Simulation summary

Crystal; Symmetry; Case; Method; Remark; Result; lab value
Ti2PdCu; P4/mmm; lattice fixed to that of Sc2PdCu; r2SCAN; -; "electronic DOS in a window of about ±0.2 eV centered on the Fermi energy 1.037 states/eV per atom; mean Fermi velocity ⟨vF⟩ 2.961 10⁵ m/s; degree of spin polarisation around EF 25.10 %; largest local spin magnetic moment μ_spin 0.830 Bohr magnetons"; -
LaAsO3; R3m; -; PBEsol; -; "C33 33.65 GPa; C44 12.37 GPa; Poisson's ratio (Voigt–Reuss–Hill average) 0.389; polycrystalline longitudinal sound velocity 3.955 km/s; vt (polycrystal) 1.685 km/s; ΘD (elastic) 209.2 K"; -
Lu2Hf2O7; C2/m; -; PBEsol; -; ε(0) 10.2; -
Sr5CaGeO8; Immm; -; PBEsol; -; "vt (polycrystal) 3.540 km/s; ΘD (elastic) 464.1 K"; -
CdZn4Se5; R3m; -0.75% biaxial strain in the (0001) plane; vdW-DF2; -; theoretical band gap 0.33 eV; Cd0.2Zn0.8Se (alloy, zincblende, F-43m): band gap = 2.37 eV (film, 300 K, spectroscopic ellipsometry)
TaMoW6; P4/mmm; -; r2SCAN; -; formation energy per atom -0.06 eV/atom; -
CN; Pnnm; -; PBEsol+D3; -; wavenumber of the lowest-lying optical phonon at the Brillouin zone centre (negative if imaginary) 296.0 cm⁻¹; -
ZrSb2; P4/nmm; -; TPSS; -; formation energy per atom -0.55 eV/atom; -
Rb2Li4PSb; Pmm2; -; PBEsol+D4; without LO-TO splitting; highest Γ-point phonon frequency 456 cm⁻¹; -
GaAl2P3; I-4m2; uniaxial [001] strain of -1.2%; SOGGA11-X; doubtful: the pseudopotential, basis or grid may have caused an error; theoretical band gap 3.98 eV; -
Te4Sb3AsBr4; Cm; -; PET-MAD-S 1.6+D3(BJ) (machine-learned potential); -; formation energy per atom -0.44 eV/atom; -
Ta3IrNi2; P4/mmm; -; HSE06; -; electronic DOS in a window of about ±0.4 eV centered on the Fermi energy 0.688 states/eV per atom; -